First-principles data

Within r2SCAN, the lead tin cadmium telluride Pb3SnCd2Te6 (space group P-3m1, trigonal) (P-3m1 order with 0% unlike pairs) is found to have an energy of formation of -0.43 eV/atom. Within BEEF-vdW, KBrF6 (space group R-3m) (remark: doubtful: it includes the strain energy of another functional's geometry) is found to have an energy of formation of -1.60 eV/atom. Within r2SCAN, intermetallic Ba3Pb4 (space group Immm, orthorhombic) is found to have an energy of formation of -0.68 eV/atom. Within TPSS, the ytterbium platinum boride YbPt3B2 (space group P6/mmm, hexagonal) is found to have an energy of formation of -0.62 eV/atom. intermetallic Ti3Co3RuAl (space group C2221, orthorhombic) was studied in r2SCAN, where its energy of formation equals -0.59 eV/atom. Ti4GeN2 (space group Cmcm, orthorhombic) was studied in PBEsol, where its energy of formation equals -1.45 eV/atom. Within SevenNet-l3i5 (machine-learned potential), Zr3CrSi4C8 (space group P1, triclinic) is found to have an energy of formation of -0.06 eV/atom. Within r2SCAN, the cesium sodium vanadium oxide CsNa2VO4 (space group I-42m, tetragonal) is found to have an energy of formation of -2.36 eV/atom. Within SevenNet-0 (machine-learned potential), intermetallic Ni3Au8 (space group C2/m, monoclinic) is found to have an energy of formation of 0.08 eV/atom. Within PBEsol, the uranium platinum germanide UPt2Ge2 (space group P4/nmm, tetragonal) is found to have an energy of formation of -0.50 eV/atom. La4Al3Cd (space group C2/m) was studied in PET-OMAD-S (machine-learned potential), where its energy of formation equals -0.43 eV/atom. LuSbO3 (space group R3m, rhombohedral) was studied in MACE-MPA-0 (machine-learned potential), where its energy of formation equals -2.65 eV/atom. Within MACE-MPA-0 (machine-learned potential), Ca2ZrSnPN3 (space group Pm, monoclinic) is found to have an energy of formation of -0.80 eV/atom. IrInS4 (space group P2/m) was studied in PET-MAD-S 1.6 (machine-learned potential), where its energy of formation equals -0.52 eV/atom. Within r2SCAN, AgReO4 (space group I41cd) is found to have an energy of formation of -1.40 eV/atom. In the lab, AgReO4 (I41/a) shows a formation enthalpy of -735.8 kJ/mol (evaluated thermochemical data). Within r2SCAN, In6BAs7 (space group R3m) is found to have an energy of formation of -0.18 eV/atom. the thallium cadmium chromium chloride TlCdCrCl6 (space group P312, trigonal) was studied in SevenNet-0 (machine-learned potential), where its energy of formation equals -1.19 eV/atom. Within PET-OMAD-S (machine-learned potential), BeMg6Te7 (space group R3) is found to have an energy of formation of -0.74 eV/atom. intermetallic NbWRu2Co2 (space group Imm2, orthorhombic) was studied in LDA (remark: doubtful: it includes the strain energy of another functional's geometry), where its energy of formation equals 0.05 eV/atom. intermetallic Ru3RhNiAl5 (space group P4mm, tetragonal) was studied in SevenNet-l3i5 (machine-learned potential), where its energy of formation equals -0.78 eV/atom. the barium ruthenium arsenide BaRuAs (space group P4/nmm, tetragonal) was studied in HSE06+D3(BJ), where its energy of formation equals -0.80 eV/atom. ordered AgBr0.5I0.5 (space group P4/mmm, tetragonal) was studied in LDA, where its energy of formation equals -0.42 eV/atom. Within optPBE-vdW, intermetallic MnFe14Al (space group Cmmm, orthorhombic) (remark: doubtful: it includes the strain energy of another functional's geometry) is found to have an energy of formation of -0.01 eV/atom. Within r2SCAN, Mg2Cd5S5Se2 (space group R3m, rhombohedral) is found to have an energy of formation of -0.96 eV/atom. Within r2SCAN, intermetallic CoAu2CuBi2 (space group C2/m, monoclinic) (remark: doubtful: it includes the strain energy of another functional's geometry) is found to have an energy of formation of 0.15 eV/atom. Within PBEsol+D3(BJ), Cu2HPTe4 (space group P1, triclinic) (remark: doubtful: it includes the strain energy of another functional's geometry) is found to have an energy of formation of 0.15 eV/atom. Within SevenNet-l3i5 (machine-learned potential), Au3VS3Te (space group R3m, rhombohedral) is found to have an energy of formation of -0.27 eV/atom. Within r2SCAN, intermetallic VAu (space group P4/mmm, tetragonal) is found to have an energy of formation of 0.06 eV/atom. the strontium calcium copper nitride SrCaCuN (space group Cmcm, orthorhombic) was studied in PBEsol, where its energy of formation equals -0.45 eV/atom. SnPt2S3Se3 (space group P3m1, trigonal) was studied in SCAN+rVV10, where its energy of formation equals -0.46 eV/atom. Within r2SCAN, Sr3Ni2O5 (space group Cmmm) is found to have an energy of formation of -2.19 eV/atom. Within MACE-MPA-0 (machine-learned potential), CaAg2SnSSe3 (space group P1) is found to have an energy of formation of -0.65 eV/atom.